Simulation summary

Task: estimate the PBE result for Pb2HfZrO6 [#160] (+1.2% (11-20) biaxial strain).
Answer: unit-cell edge length a 5.947 Å, unit cell dimension c 14.90 Å, ρ 8.605 g cm⁻³, average nearest-neighbor distance 2.127 Å, shortest Zr–neighbor distance in the first coordination shell 2.050 Å and maximum first-shell bond length around zirconium 2.243 Å

Task: estimate the PET-OMAD-S (machine-learned potential) result for PtNiSi2 [#31] (ε_[100] = +2%, uniaxial).
Answer: V/N 13.5 Å³/atom

Q: What does PET-OMat-S (machine-learned potential) give for KLaSn2O6 [Amm2] (+1% biaxial strain in the (010) plane)?
A: The strain energy E_s is 2.381 meV atom⁻¹ and the average in-plane stress (tensile positive) is 2.550 GPa.

Task: estimate the PBE0@PBE result for GaAlN2 [#8] (+2% (100) biaxial strain).
Answer: calculated band gap 4.63 eV

Task: estimate the PBEsol result for Co2NiAl [#12].
Answer: net spin moment 0.66 Bohr magnetons per atom

Q: What does PBEsol give for orthorhombic perovskite SrRuO3 ((100) in-plane biaxial strain of +2.4%, no out-of-plane cell relaxation)?
A: The strain energy E_s is 16.45 meV atom⁻¹ and the average in-plane stress (tensile positive) is 9.147 GPa.

Q: What does PBE0@PBE give for Ba4HfO6 [R-3c]?
A: The calculated E_g^dir is 5.372 eV.

Task: estimate the PET-OMAD-S (machine-learned potential) result for NaAgCl2 [P-3m1].
Answer: incompressibility 35 GPa

Task: estimate the PBE result for ScZnAlO4 [#160] (-2% (0001) biaxial strain).
Answer: calculated E_g^dir 3.270 eV

Task: estimate the PET-MAD-S 1.6 (machine-learned potential) result for monoclinic WO3 [P21/c] (+1% uniaxial strain along [010]) (remark: doubtful).
Answer: V/N 13.7 Å³/atom
In experiments on unstrained WO3 (P21/c), the volume is 13.22 Å³/atom (diffraction).

Task: estimate the GLLB-SC result for Mo4SSe7 [#8] (+1.6% (100) biaxial strain).
Answer: calculated E_g^dir 1.496 eV

Q: What does PBEsol give for YInN2 [#8] (+2.4% (010) biaxial strain)?
A: The orientationally averaged effective hole mass (harmonic average) is 0.543 m_0 and the average in-plane stress (tensile positive) is 7.752 GPa.

Q: What does HSE06 give for WMoS4 [Pmma] (at 2 GPa)?
A: The calculated band gap is 1.14 eV.
Experimentally, WMoS4 (alloy, P63/mmc) at ambient pressure has a band gap of 1.4 eV (photoluminescence at ambient conditions).

Q: What does r²SCAN give for LuTaO4 [P-4m2]?
A: The orientationally averaged effective hole mass (harmonic average) is 1.572 m_0.

Task: estimate the PBE result for cubic Laves phase NaAu2 ((001) in-plane biaxial strain of -1.5%, no out-of-plane cell relaxation).
Answer: average nearest-neighbor distance 2.926 Å, shortest Na–neighbor distance in the first coordination shell 3.247 Å and maximum first-shell bond length around sodium 3.404 Å

Q: What does LDA give for Ti2CS2 [#139]?
A: The electronic density of states near the Fermi level (within about 0.2 eV) is 0.329 states/eV per atom.

Task: estimate the WC result for ScAl3N4 [#156] (at p = 16 GPa).
Answer: orientationally averaged effective hole mass (harmonic average) 1.211 m_0

Q: What does PBEsol give for Sr3O2Se [#164] (using the Sr3O2S cell parameters)?
A: The lowest ω_opt(Γ) (< 0 if imaginary) is 88.44 cm^-1, the mean clamped-ion dielectric constant is 4.941, the orientationally averaged refractive index in the long-wavelength limit is 2.223 and the extraordinary minus ordinary refractive index is -0.080.

Task: estimate the MACE-MPA-0 (machine-learned potential) result for CsCl-type AgLi.
Answer: modulus of rigidity (Hill average) 15.35 GPa, Hill-averaged Young's modulus 40.78 GPa, second-order elastic constant C11 45.86 GPa, second-order elastic constant C12 36.44 GPa and second-order elastic constant C44 31.95 GPa

Task: estimate the GLLB-SC result for InAlSeTe [P3m1] (+1.6% biaxial strain in the (0001) plane, other dimensions held).
Answer: orientationally averaged effective hole mass (harmonic average) 1.059 m_0

Q: What does PBEsol give for In2Ga2P3Sb [#38] (Pm site ordering)?
A: The relative energy vs. Amm2 ordering is 4.079 meV atom⁻¹.

Task: estimate the HSE06 result for CaCo2O4 [#62] (ε_[100] = +1%, uniaxial).
Answer: calculated band gap 3.49 eV

Task: estimate the PBE result for tetragonal PbTiO3 [#99] (+1.6% (001) biaxial strain).
Answer: mean clamped-ion dielectric constant 7.296 and orientationally averaged refractive index in the long-wavelength limit 2.701
Measurements on unstrained PbTiO3 (P4mm) find an electronic permittivity of 6.25. Measurements on unstrained PbTiO3 (tetragonal, P4mm) find a refractive index of 2.75 (at 589 nm).

Task: estimate the GW (G₀W₀@PBE) result for cubic perovskite AgMgF3.
Answer: calculated band gap 4.98 eV

Task: estimate the PBE result for GaN [#194] (at p = 1.5 GPa) (remark: doubtful: the pseudopotential, basis or grid may have caused an error).
Answer: calculated E_g^dir 1.755 eV
Measurements on GaN (hexagonal, P63mc) at ambient pressure find a band gap of 3.45 eV.

Q: What does PET-MAD-S 1.6 (machine-learned potential) give for Pb2SnTiO6 [#225] (-1.5% (001) biaxial strain)?
A: The strain energy E_s is 6.236 meV atom⁻¹ and the average in-plane stress (tensile positive) is -5.303 GPa.

Q: What does LAK give for Hf2CoNi3Si4 [#21]?
A: The electronic density of states near the Fermi level (within about 0.2 eV) is 0.393 states/eV per atom, the spin polarization ratio near the Fermi energy is -2.36 % and the max. atomic spin moment m_s is 1.166 Bohr magnetons.

Task: estimate the PBE result for CdZn3S2Se2 [P3m1] (remark: without LO-TO splitting).
Answer: top zone-centre optical mode 305 cm^-1

Task: estimate the LDA (VWN) result for AuSbPF [#156].
Answer: electronic density of states near the Fermi level (within about 0.2 eV) 0.530 states/eV per atom and average v_F 5.062 10⁵ m/s

Task: estimate the PBEsol result for Na2PdH2 [#139].
Answer: ρ 3.673 g cm⁻³, average nearest-neighbor distance 1.957 Å, unit-cell edge length a 3.521 Å, unit cell dimension c 11.26 Å and mean Na-site bond distance (CN = 5) 2.468 Å

Task: estimate the PW91 result for BaZrTe3 [#194] (remark: doubtful: it includes the strain energy of another functional's geometry).
Answer: heat of formation -1.20 eV/atom

Task: estimate the PET-OMAD-S (machine-learned potential) result for PbSiGe2 [#115].
Answer: lowest ω_opt(Γ) (< 0 if imaginary) 49.61 cm^-1